{"compound": "rhombohedral KNa2Au3P2", "space_group": "R-3m, No. 166", "method": "PET-MAD-S 1.6 (machine-learned potential)", "mean atomic volume [Å³ per atom]": 23.5}
{"compound": "cubic Tl2VF6", "space_group": "Fm-3m, No. 225", "system": "+1.6% [111] uniaxial strain, lateral dimensions fixed", "method": "r2SCAN meta-GGA", "remark": "doubtful: the cells may be in different spin or electronic states, so their differences needn't come from the stated change", "DOS within ~0.2 eV of E_F [states/eV per atom]": 0.593, "maximum local spin moment [μB]": 0.872, "strain-induced change in total energy [meV/atom]": -8.104}
{"compound": "AgInTe2", "space_group": "R3m", "method": "PET-OMAD-S (machine-learned potential)", "mean atomic volume [Å³ per atom]": 33.3, "expt.": "AgInTe2 (I-42d): volume = 33.02 Å³/atom (diffraction)"}
{"compound": "tetragonal Ga2SbBi", "space_group": "P-4m2, No. 115", "method": "MACE-MPA-0 (machine-learned potential)", "mean atomic volume [Å³ per atom]": 31.2}
{"compound": "triclinic Hg3Sb2Br2", "space_group": "P-1, No. 2", "method": "r²SCAN+D3(BJ)", "remark": "doubtful: the gap is so narrow that the bands may be inverted", "directional harmonic mean hole mass ⟨1/m_h*⟩⁻¹ [m0]": 0.170}
{"compound": "tetragonal CaMgPt2Al", "space_group": "I-4m2, No. 119", "method": "r2SCAN meta-GGA", "frequency of the lowest Γ-point optical mode (negative values denote imaginary frequencies) [cm⁻¹]": 96.00}
{"compound": "cubic HfMnAuRh", "space_group": "F-43m, No. 216", "method": "r2SCAN meta-GGA", "remark": "without LO-TO splitting", "highest-frequency Γ mode without LO–TO splitting [cm⁻¹]": 181}
{"compound": "cubic AuCu4Pd", "space_group": "F-43m, No. 216", "method": "HSE06 hybrid DFT", "remark": "without LO-TO splitting", "highest-frequency Γ mode without LO–TO splitting [cm⁻¹]": 336}
{"compound": "trigonal VMo3S2Se6", "space_group": "P3m1, No. 156", "method": "vdW-DF-cx+SOC", "total magnetic moment per atom [μB per atom]": 0.07}
{"compound": "orthorhombic PbHg2ZnS4", "space_group": "Pmm2, No. 25", "method": "PET-MAD-S 1.6+D3(BJ) (machine-learned potential)", "remark": "doubtful: it relaxed to a cell whose proportions differ from the given one's by over 8%", "formation enthalpy [eV per atom]": -0.51}
{"compound": "beta-hafnium molybdate", "space_group": "C2/c, No. 15", "system": "uniaxial strain ε = +1.5% along [100]", "method": "DFT (PBEsol)", "mean atomic volume [Å³ per atom]": 12.8}
{"compound": "orthorhombic In3Sn", "space_group": "Pmmn, No. 59", "method": "DFT (PBEsol)", "remark": "without LO-TO splitting", "highest-frequency Γ mode without LO–TO splitting [cm⁻¹]": 114}